Formula	Space group	System	Theory	Result	experiment
Hf2Br6Cl	C2/m	-	HSE06	calculated band gap 1.27 eV	-
Nd4Te3S4	C2/m	-	PBE	volume 30.9 Å³/atom	-
NaCd2ScTe4	P-3m1	-	HSE06	calculated band gap 1.63 eV	-
Tc5SiB2	I4/mcm	-	r2SCAN	density 9.48 g/cm³; energy above competing phases 55 meV/atom; cohesive energy 6.39 eV/atom; states at Fermi level 0.94 per eV per atom	-
CoLaSi	P4/nmm	-	PBEsol	volume 19.1 Å³/atom	-
BaMgHgAs2	P3m1	no spin	r²SCAN+rVV10	calculated band gap 0.00 eV	-
LiBF4 (lithium borofluoride)	I4_1/a	-	r²SCAN0	calculated band gap 12.33 eV	-
V2HfLi2O5	C2/m	-	r2SCAN	calculated least direct gap 1.72 eV	-
NiNa4O4	P-1	-	r2SCAN	volume 13.4 Å³/atom	-
Be2Li10O7	P1	-	PBE	calculated band gap 4.64 eV	-
RuO5As	P4/n	-	r2SCAN	largest atomic moment 1.17 μB; magnetisation 0.00 T; lead of parallel spins over the best other order -244.7 meV per magnetic atom	-
Ba5In4Te4S7	Imm2	-	HSE06	calculated least direct gap 2.00 eV	band gap = 2.13 eV (optical absorption edge)
LaTlO2Cl2	P4mm	-	HSE06	calculated band gap 1.12 eV	-
NaNbO3 (sodium metaniobate)	P2_1/c	-	PBE	density 4.37 g/cm³; energy above competing phases 76 meV/atom; cohesive energy 5.93 eV/atom	NaNbO3 (natroniobite): density = 4.4 g/cm³ (natural mineral, specific gravity)
PtNi2Fe	I4/mmm	-	r²SCAN+rVV10	volume 12.1 Å³/atom	-
MoVCl6	R-3	-	r²SCAN+U	volume 22.3 Å³/atom	-